Simulation summary

MgZrN2 (#141), (110)-oriented surface, 14.1 Å thick layer; r2SCAN; computed lowest direct bandgap: 1.228 eV
beta-Nb2C (#162), Zr_Nb, substituted fraction x = 1/18; r2SCAN; density of states within about 0.4 eV of the Fermi energy: 0.489 states/eV per atom
Ga7Te10 (#155), Li_Te (site 3 of 5), substituted fraction x = 1/20; HSE06; computed widest band gap in the vicinity of the Fermi level: 1.068 eV; computed energy gap between occupied and unoccupied states: 0.000 eV
CoPdAu2Sn4 (#12), (010)-oriented surface, 8.3 Å thick layer; r2SCAN; mean nearest-neighbour (NN) spacing: 2.596 Å; separation of the film's two opposite outermost atomic planes: 6.301 Å; separation of the closest pair of atoms: 2.503 Å
Mg3Ga (#166), (10-11)-oriented surface, 10.4 Å thick layer; r²SCAN+D3(BJ)-ATM+SOC (remark: doubtful: it includes the strain energy of another functional's geometry); surface energy σ: 0.78 J/m^2
monoclinic wolframite-type CuWO4, (010)-oriented surface, 16.6 Å thick layer; PBEsol (remark: not the ground state); work function φ: 7.43 eV
SrYAgSTe2 (#63); r²SCAN+D3(BJ); conduction-band effective mass: 0.50 m_0
GdNbO4 (#15), Sn_Nb, substituted fraction x = 1/4; HSE06; computed widest band gap in the vicinity of the Fermi level: 4.591 eV; computed energy gap between occupied and unoccupied states: 0.142 eV; total magnetic moment per cell: 27 μB; maximum atom-resolved spin moment: 6.938 μB; vs measured: GdNbO4 (C2/c): optical gap 4.93 eV (from a fit that allows for excitons, at an unstated temperature, by diffuse reflectance, on a powder)